Simulation summary

| crystal | space group | case | theory | remark | result | measured |
|---|---|---|---|---|---|---|
| stannite copper cadmium tin sulphide | I-42m, no. 121 | - | HSE06 | - | calculated band-gap energy 1.2 eV | band gap 1.38 eV (tetragonal) |
| stannite-type CZGeS | - | -1.5% equibiaxial strain in (001), other strain components zero | r2SCAN | - | lowest zone-center optical phonon frequency (negative if imaginary) 81.18 cm^-1 | - |
| VW2 | I4/mmm, no. 139 | - | r2SCAN | without LO-TO splitting | highest optical phonon frequency at Γ 312 cm^-1 | - |
| AlBN2 | P3m1, no. 156 | -0.5% (0001) biaxial strain | PBEsol | without LO-TO splitting | highest optical phonon frequency at Γ 1021 cm^-1 | - |
| GaAl2Sb3 | Imm2 | - | PET-OMAD-S (machine-learned potential) | - | Hill-averaged shear modulus GH 28.25 GPa; aggregate Young's modulus Y (VRH) 70.76 GPa; Poisson's ratio νH in the Hill approximation 0.253; empirically estimated Vickers hardness 4.265 GPa; polycrystalline longitudinal sound velocity 4.271 km s⁻¹; polycrystalline transverse sound velocity 2.458 km s⁻¹ | - |
| Sc6In2GaS3 | C2/m, no. 12 | - | LDA | doubtful: it includes the strain energy of another functional's geometry | mixing energy relative to Sc2InS and Sc2GaS in the R-3m structure 16.36 meV atom⁻¹ | - |
| Hf3S5Te | P31m, no. 157 | - | r²SCAN+rVV10 | - | electron band mass 0.59 m0 | - |
| SrRuZnH6 | R3m, no. 160 | - | PET-OMat-S+D3(BJ) (machine-learned potential) | - | B0 56 GPa | - |
| CsLaS2 | P63/mmc, no. 194 | - | HSE06 | - | calculated band-gap energy 3.4 eV | - |
| IrCu2Al4 | Cmmm, no. 65 | - | PET-OMat-S (machine-learned potential) | - | volume per atom 15 Å³ per atom | - |
| MgZnO2 | R3m, no. 160 | +2% (0001) biaxial strain | PBEsol | - | energy relative to the unstrained structure 7.083 meV atom⁻¹; average of the two in-plane principal stresses (tension taken as positive) 4.895 GPa | - |
| BaAuIn | P-6m2, no. 187 | constrained to the BaPdIn lattice | r2SCAN | - | mean density of states in a window of roughly ±0.2 eV centred on EF 0.660 states/eV per atom; ⟨vF⟩ 5.548 10⁵ m/s; intraband plasma frequency ωp (isotropic average) 4.683 eV; Drude ħω_p (ab-plane component) 4.854 eV; c-axis Drude plasma frequency 4.319 eV; mean ρ0 × λ over crystal directions 15.56 10⁻¹⁶ Ω m² | - |
| rocksalt scandium monosulphide | Fm-3m, no. 225 | - | LDA | - | volume per atom 17 Å³ per atom | volume 17.23 Å³/atom (diffraction) |
| Mg2PbGeP4 | I-4, no. 82 | - | MACE-MPA-0 (machine-learned potential) | - | enthalpy of formation -0.2 eV/atom | - |
| Rb4SSe | P4/mmm, no. 123 | -1% (001) biaxial strain | WC | without LO-TO splitting | highest optical phonon frequency at Γ 162 cm^-1 | - |
| Sc2AsTe | P63/mmc, no. 194 | -3% equibiaxial strain in (0001), other strain components zero | WC | - | mean density of states in a window of roughly ±0.2 eV centred on EF 0.506 states/eV per atom | - |
| VTeCl | C2/m | - | rVV10 | - | calculated band-gap energy 0.0 eV | - |
| RbYS2 | R-3m, no. 166 | at 0.5 gigapascals | LDA | - | volume per atom 25 Å³ per atom | RbYS2 (R-3m) at ambient pressure: volume 26.95 Å³/atom (302 K, diffraction) |
| LuAu2GaS4 | I-4, no. 82 | - | PET-MAD-S 1.6 (machine-learned potential) | - | volume per atom 23 Å³ per atom | - |
| HfZrZnIn | P4mm, no. 99 | - | PET-OMAD-S (machine-learned potential) | - | B0 103 GPa | - |
| NiSi2P3 | Imm2, no. 44 | - | PBEsol+DMFT | - | largest persistent d-electron local moment in the paramagnet 0.089 μ_B; largest instantaneous d-shell magnetic moment 0.982 μ_B; QP mass enhancement 1.254 | - |
| NaTl2AlF6 | Fm-3m, no. 225 | - | BLYP | - | B0 41 GPa | - |
| In2B2PAs3 | Cm, no. 8 | - | mBJ | - | mh* (harmonic average over directions) 0.230 m0 | - |
| La2PdCuGe2 | P-6m2, no. 187 | - | LDA | - | mean density of states in a window of roughly ±0.2 eV centred on EF 0.653 states/eV per atom | - |
| BaRuFeSe6 | P312, no. 149 | - | LDA | - | net spin moment 0.2 μB per atom | - |
| B3N2As | I-4m2, no. 119 | uniaxial strain ε = -2.4% along [001] | HSE06 | - | calculated band-gap energy 1.9 eV | - |
| Ba2SrPbSe4 | P2/m, no. 10 | +0.75% (001) biaxial strain | TASK | - | calculated band-gap energy 3.4 eV | - |
| Ti2GaN | P63/mmc | - | HSE06 | doubtful: it includes the strain energy of another functional's geometry | enthalpy of formation -1.3 eV/atom | - |
| RbKCsRhH6 | P3m1 | - | PBEsol | - | static εr 7 | - |
| zincblende zinc monosulfide | F-43m, no. 216 | uniaxial strain ε = -2% along [001] | r²SCAN+D4 | - | energy relative to the unstrained structure 1.397 meV atom⁻¹; tension-positive uniaxial stress -1.126 GPa | - |
| RhCu2Al | F-43m, no. 216 | - | r2SCAN | - | lowest zone-center optical phonon frequency (negative if imaginary) 164.4 cm^-1 | - |
| CuBiSe2 | R3m | - | PBEsol | - | volume per atom 27 Å³ per atom | - |